Simulation summary

[MS2] half-Heusler HfPdSn: average volume per atom = 20.6 Å^3/atom; vs experiment: volume 20.83 Å³/atom (diffraction)
[rVV10] B2 YMg (space group #221): average volume per atom = 27.2 Å^3/atom; vs experiment: volume 27.20 Å³/atom (diffraction)
[PBE0] Heusler Pd2HfAl (space group Fm-3m): formation enthalpy = -0.95 eV per atom
[PBE+D3] scheelite-type NaIO4 (space group I41/a): unit cell dimension a = 5.343 Å, cell length c = 11.948 Å; vs experiment: a = 5.32, c = 11.93 Å (scheelite type)
[r²SCAN] Al1 I3 (space group #14): formation enthalpy = -0.77 eV per atom; vs experiment: formation enthalpy -313.8 kJ/mol (298 K)
[vdW-DF3-opt2] NdB6 (space group Pm-3m): formation enthalpy = -0.49 eV per atom; vs experiment: formation enthalpy -327 kJ/mol (at 298 K)
[r²SCAN] diamond cubic Si: theoretical min. direct gap = 2.75 eV; vs experiment: smallest direct gap 3.3 eV (approximate direct optical transition threshold)
[OFR2] L12 FePt3 (space group #221): spin moment of iron = 3.40 μ_B, spin moment of platinum = 0.15 μ_B; vs experiment: ordered moment 3.3 μB (Cu3Au type, for Fe, 0 K, saturation moment)
[GGA-PBE] B1 Li3 O3 (space group #14): average volume per atom = 8.9 Å^3/atom; vs experiment: volume 8.74 Å³/atom (diffraction)
[revPBE] D022 TiAl3: unit cell dimension a = 3.867 Å, cell length c = 8.663 Å; vs experiment: a = 3.854, c = 8.584 Å (diffraction)
[r²SCAN] epsilon-Cu3Sn (space group #63): cohesive energy (Ec) = 3.69 eV per atom
[QSGW with the vertex] B6P (space group R-3m), on the r2SCAN structure: theoretical energy band gap = 3.47 eV; vs experiment: band gap 3.3 eV (300 K, indirect)
[MS2] C2 Lu1 Ni1 (space group #38): compressional wave velocity vp = 5.93 km s⁻¹, vT = 3.42 km s⁻¹, characteristic Debye temperature Θ = 498 K; vs experiment: C2 Lu1 Ni1 (monoclinic CDW superstructure, Cm): Debye temperature 500 K (single crystal, calorimetric, low temperature specific heat)
[optB86b-vdW] rhombohedral Sb: bulk modulus = 40 GPa; vs experiment: bulk modulus 40.4 GPa (piston-cylinder compression)
[rVV10] C2 Cr3 (space group #62): spin moment of chromium = 0.00 μ_B, spin moment of carbon = 0.00 μ_B
[r²SCAN+rVV10] δ-Ni2Si: average volume per atom = 10.6 Å^3/atom; vs experiment: volume 10.92 Å³/atom (diffraction)